[PET-OMat-S (machine-learned potential)] Mg4TeSe3 [Pm-3m, cubic] (remark: without LO-TO splitting): highest phonon wavenumber at q = 0 (without LO–TO splitting) = 262 cm-1
[HSE] CuAlO2 [I-42d]: V/N = 11.0 Å³/atom [measured: CuAlO2 (R-3m): volume 10.04 Å³/atom (diffraction)]
[TM] InAlPSb [R3m, rhombohedral]: calculated band gap = 0.00 eV
[HSE] CsCl2 (cesium chloride) [I4/mmm, tetragonal]: calculated band gap = 3.43 eV
[GGA-PBEsol] zinc-blende boron monophosphide [F-43m, cubic], -3.6% equibiaxial strain in (111): V/N = 10.8 Å³/atom [measured: unstrained BP (F-43m): volume 11.77 Å³/atom (diffraction)]
[r²SCAN] Si2Ge3 [R-3m, rhombohedral] (remark: without LO-TO splitting): highest phonon wavenumber at q = 0 (without LO–TO splitting) = 493 cm-1
[PET-MAD-S 1.6 (machine-learned potential)] Zn2SnSiSbP3 [P1]: isotropic aggregate VS = 2.961 km/s, Debye characteristic temperature from elastic data = 346.1 K
[HISS] silver aluminum disulfide (AgAlS2) [P3m1, trigonal], +1.5% equibiaxial strain in (0001): calculated band gap = 3.43 eV [measured: unstrained AgAlS2 (chalcopyrite, I-42d): band gap 3.13 eV]
[PET-OMat-S (machine-learned potential)] K2SnMg2Te4 [C2/m]: bulk modulus B = 18 GPa
[SevenNet-0+D3(BJ) (machine-learned potential)] CaC4S4 [I4_1/amd, tetragonal]: lowest optical-branch frequency at the BZ center (negative for an imaginary mode) = -62.27 cm-1
[HSE] intermetallic Mo2Co3Ni [P-6m2, hexagonal] (remark: doubtful): V/N = 13.1 Å³/atom
[PET-OMAD-S (machine-learned potential)] intermetallic InNiBi [F-43m, cubic]: V/N = 21.3 Å³/atom